Computed values

Crystal & Symmetry & Case & measured & Functional & Remark & Result \\
\hline
ZnSe & Fm-3m & - & - & DFT (LDA) & - & Fermi-surface average of v_F 4.999 10⁵ m/s; energy relative to zinc blende 159.2 meV per atom \\
hcp Re & - & +3% isotropic strain within the (101̄0) plane & - & DFT-PBE & doubtful & Fermi-surface average of v_F 4.844 10⁵ m/s \\
VSi₃ & I4/mmm, #139 & - & - & DFT-PBEsol & doubtful & Fermi-surface average of v_F 3.238 10⁵ m/s \\
AuLi & P6₃/mmc, #194 & - & - & DFT-PBEsol & doubtful & Fermi-surface average of v_F 7.838 10⁵ m/s \\
D022 VAl3 & I4/mmm & +3% biaxial strain in the (001) plane & - & DFT-PBE & - & Fermi-surface average of v_F 2.080 10⁵ m/s \\
B2 PdCu & - & -1.5% isotropic strain within the (110) plane & - & DFT-PBE & - & Fermi-surface average of v_F 3.824 10⁵ m/s; strain energy 6.624 meV per atom \\
TiNbCu2 & P-6m2 & - & - & DFT (r2SCAN) & doubtful & Fermi-surface average of v_F 2.718 10⁵ m/s \\
cubic ReO₃ & - & -2.4% isotropic strain within the (001) plane & ReO3 (Pm-3m): plasma energy 5.5 eV (by Drude analysis of optical data, on a bulk sample) & DFT-PBEsol & - & Fermi-surface average of v_F 9.177 10⁵ m/s; Drude plasma energy ħω_p averaged over directions 6.053 eV; free-carrier plasma energy in the ab plane 6.146 eV; Drude plasma frequency for light polarized along c 5.862 eV; mean ρ_0 × λ over crystal directions 12.56 10⁻¹⁶ Ω m²; basal-plane ρλ 12.41 10⁻¹⁶ Ω m² \\